DFT results

## tetragonal GeSn2Zn3O6 in P4mm, at 3 GPa
r²SCAN+rVV10 results
directional harmonic mean hole mass ⟨1/mh*⟩⁻¹: 0.846 mₑ

## rhombohedral SrPbCl6 in R-3m
rVV10 results
remark: doubtful
directional harmonic mean hole mass ⟨1/mh*⟩⁻¹: 0.823 mₑ

## triclinic Mg2HfTiN4 in P1
PBEsol results
remark: doubtful: the cells may differ in a second way, such as a distortion that only some of them made, so their differences needn't come from the stated change
directional harmonic mean hole mass ⟨1/mh*⟩⁻¹: 1.488 mₑ
configurational energy (P2/m ordering taken as zero): -4.972 meV/atom

## orthorhombic Rb2AgP in Cmcm
PBEsol results
directional harmonic mean hole mass ⟨1/mh*⟩⁻¹: 1.519 mₑ

## C14H24Ge2 in C2/m
r2SCAN results
remark: doubtful
directional harmonic mean hole mass ⟨1/mh*⟩⁻¹: 2.866 mₑ

## 2H delafossite copper aluminum oxide, +1.5% biaxial strain in the (10-10) plane, other dimensions held
PBEsol results
remark: doubtful
directional harmonic mean hole mass ⟨1/mh*⟩⁻¹: 8.421 mₑ
experiment: unstrained CuAlO2 (delafossite 3R, R-3m): hole mass 0.9 m_e (single crystal, in the basal plane, 300 K, ARPES)

## monoclinic Rb2LaBiTe4 in P2/m, at 1 GPa
PBEsol results
directional harmonic mean hole mass ⟨1/mh*⟩⁻¹: 0.517 mₑ
isotropic shear modulus μ (Hill approximation): 15.57 GPa
VRH Young's modulus: 40.14 GPa
Voigt-Reuss-Hill Poisson ratio ν_VRH: 0.289
longitudinal acoustic velocity (polycrystalline average): 3.036 km/s

## monoclinic MnBr2 (manganese(II) bromide) in C2/m
rVV10 results
directional harmonic mean hole mass ⟨1/mh*⟩⁻¹: 0.965 mₑ
largest local spin magnetic moment μ_spin: 4.487 Bohr magnetons
experiment: MnBr2 (CdI2 type, P-3m1): ordered moment 5 μB (for Mn)

## C6H14N2 in P21/c
rVV10 results
directional harmonic mean hole mass ⟨1/mh*⟩⁻¹: 2.246 mₑ

## tetragonal Tl2SCl4Br2 in I4/mmm
GLLB-SC results
directional harmonic mean hole mass ⟨1/mh*⟩⁻¹: 2.299 mₑ

## monoclinic In2O3 (indium oxide) in C2/m, at 5 GPa
PBEsol results
directional harmonic mean hole mass ⟨1/mh*⟩⁻¹: 1.175 mₑ

## monoclinic SnWO5 in C2, +2% uniaxial strain along [010]
LDA results
directional harmonic mean hole mass ⟨1/mh*⟩⁻¹: 3.000 mₑ

## Sc2NbSbO8 in Cmmm, on the lattice of Sc2BiSbO8
r2SCAN results
directional harmonic mean hole mass ⟨1/mh*⟩⁻¹: 1.974 mₑ
isotropic shear modulus μ (Hill approximation): 93.28 GPa
VRH Young's modulus: 234.9 GPa
Voigt-Reuss-Hill Poisson ratio ν_VRH: 0.259
longitudinal acoustic velocity (polycrystalline average): 7.719 km/s

## tetragonal Ba5Hf4O13 in I4/mmm
r2SCAN results
remark: doubtful
directional harmonic mean hole mass ⟨1/mh*⟩⁻¹: 1.499 mₑ

## tetragonal Ba2Sc2O5 in P4/mmm
r²SCAN+rVV10 results
directional harmonic mean hole mass ⟨1/mh*⟩⁻¹: 1.200 mₑ

## Cs2AlInC4O12 in P-1
r2SCAN results
remark: doubtful: two programs disagree under PBEsol
directional harmonic mean hole mass ⟨1/mh*⟩⁻¹: 4.925 mₑ

## wurtzite zinc telluride in P63mc, -2% uniaxial strain along [11-20]
LDA results
directional harmonic mean hole mass ⟨1/mh*⟩⁻¹: 0.226 mₑ
strain energy: 2.235 meV/atom
σ (uniaxial, tension positive): -1.295 GPa
experiment: unstrained ZnTe (F-43m): hole mass 0.68 m_e

## tetragonal Si3GeS8 in I-42m
TASK results
directional harmonic mean hole mass ⟨1/mh*⟩⁻¹: 0.924 mₑ

## WSe2 in P-6m2, -1.5% biaxial strain in the (0001) plane
rev-vdW-DF2 results
remark: doubtful
directional harmonic mean hole mass ⟨1/mh*⟩⁻¹: 0.626 mₑ
experiment: WSe2 (monolayer, P63/mmc): hole mass 0.45 m_e (monolayer, temperature dependence of Shubnikov-de Haas oscillation amplitude)

## fcc Rn
r²SCAN+D4 results
directional harmonic mean hole mass ⟨1/mh*⟩⁻¹: 1.206 mₑ

## rhombohedral C4Cl3CoO4Ge in R3, at 2 GPa
TASK results
remark: doubtful
directional harmonic mean hole mass ⟨1/mh*⟩⁻¹: 8.811 mₑ

## tetragonal SrLa2Te2F4 in I4/mmm, +2% uniaxial strain along [001], other dimensions held
PBEsol results
directional harmonic mean hole mass ⟨1/mh*⟩⁻¹: 0.424 mₑ
strain energy: 2.138 meV/atom
σ (uniaxial, tension positive): 1.923 GPa

## rhombohedral SrBi2S4 in R-3m
LDA (VWN) results
directional harmonic mean hole mass ⟨1/mh*⟩⁻¹: 0.910 mₑ

## C2H6N10O2 in P-1, +2% biaxial strain in the (001) plane, other dimensions held
rVV10 results
remark: doubtful: two programs disagree under rVV10
directional harmonic mean hole mass ⟨1/mh*⟩⁻¹: 5.884 mₑ

## tetragonal K2CaH4 in I4/mmm
LAK results
remark: doubtful
directional harmonic mean hole mass ⟨1/mh*⟩⁻¹: 2.622 mₑ

## 4H-zinc sulfide in P63mc, +3.6% shear strain between [0001] and [1-100]
GLLB-SC results
directional harmonic mean hole mass ⟨1/mh*⟩⁻¹: 0.480 mₑ
experiment: unstrained ZnS (phase not stated): hole mass 0.58 m_e

## orthorhombic AgHgSI in Pmma, +2.4% biaxial strain in the (001) plane, other dimensions held
LMBJ results
remark: doubtful
directional harmonic mean hole mass ⟨1/mh*⟩⁻¹: 1.674 mₑ

## tetragonal PbB2S4 in I422
TASK results
remark: doubtful
directional harmonic mean hole mass ⟨1/mh*⟩⁻¹: 0.613 mₑ

## trigonal Al5InSb2As4 in P3m1
PBEsol results
directional harmonic mean hole mass ⟨1/mh*⟩⁻¹: 0.176 mₑ
median optical transition energy: 3.777 eV

## tetragonal Pb4MgS5 in I4
r2SCAN results
directional harmonic mean hole mass ⟨1/mh*⟩⁻¹: 0.338 mₑ

## rhombohedral CsICl6 in R-3, -1.5% biaxial strain in the (0001) plane
PBEsol results
remark: doubtful
directional harmonic mean hole mass ⟨1/mh*⟩⁻¹: 3.237 mₑ

## hexagonal PbAt2 in P63mc
r²SCAN+rVV10 results
directional harmonic mean hole mass ⟨1/mh*⟩⁻¹: 0.563 mₑ